Computed values

optPBE-vdW gives orthorhombic In$_{2}$Ga$_{3}$Sb$_{2}$As$_{3}$ (Imm2) a theoretical E$_{gap}$ of 0.00 eV.
GGA-PBEsol predicts that cubic Ti$_{3}$SiC (Pm-3m) (constrained to the Ti$_{3}$GaC lattice) has a theoretical E$_{gap}$ of 0.00 eV.
HSE predicts that orthorhombic BaSrPdAg (Amm2) ((001)-plane biaxial strain: +1%) has a theoretical E$_{gap}$ of 0.00 eV.
r²SCAN gives bixbyite In2O3 (Ia-3) a theoretical E$_{gap}$ of 1.66 eV. Experimentally, it has a band gap of 2.8 eV (cubic, direct).
MN12-SX predicts that trigonal WZr$_{2}$S$_{3}$Se$_{3}$ (P3m1) has a theoretical E$_{gap}$ of 0.00 eV.
optPBE-vdW gives cubic Ag$_{3}$SO$_{4}$F (P-43m) a theoretical E$_{gap}$ of 0.82 eV.
rSCAN gives rhombohedral LaInTe$_{2}$ (R3m) (ε_[11-20] = -2%, uniaxial) a theoretical E$_{gap}$ of 0.70 eV.
GGA-PBEsol predicts that tetragonal Gd$_{5}$YAg$_{4}$Al$_{2}$ (I4/mmm) has a theoretical E$_{gap}$ of 0.00 eV.
HSEsol gives V4ZnAlN2 (P-6m2) a theoretical E$_{gap}$ of 0.00 eV.
AM05 gives tetragonal W$_{2}$SiP (P4mm) a theoretical E$_{gap}$ of 0.00 eV.
HSEsol gives rhombohedral Y$_{3}$InO$_{6}$ (R3) a theoretical E$_{gap}$ of 5.30 eV. When Y1.5In0.5O3 (alloy, Ia-3) is measured, the band gap is 4.7 eV (film, UV-vis transmission).
optB86b-vdW gives pyrite-type PdSe$_{2}$ a theoretical E$_{gap}$ of 0.00 eV. Experiment gives PdSe2 (layered pentagonal, Pbca) a band gap of 0.49 eV (300 K, photoconductor spectral response).
HSE gives monoclinic Co$_{2}$Fe$_{3}$ (C2/m) ((001)-plane biaxial strain: -1.2%) a theoretical E$_{gap}$ of 0.00 eV.
HSE gives orthorhombic BeHF (I2$_{1}$2$_{1}$2$_{1}$) ((100)-plane biaxial strain: -2%) a theoretical E$_{gap}$ of 8.05 eV.
GGA-PBEsol gives orthorhombic ZrAgInAl (Pmmm) a theoretical E$_{gap}$ of 0.00 eV.
r2SCAN0 gives Ga5AlP6 (C222) a theoretical E$_{gap}$ of 3.04 eV.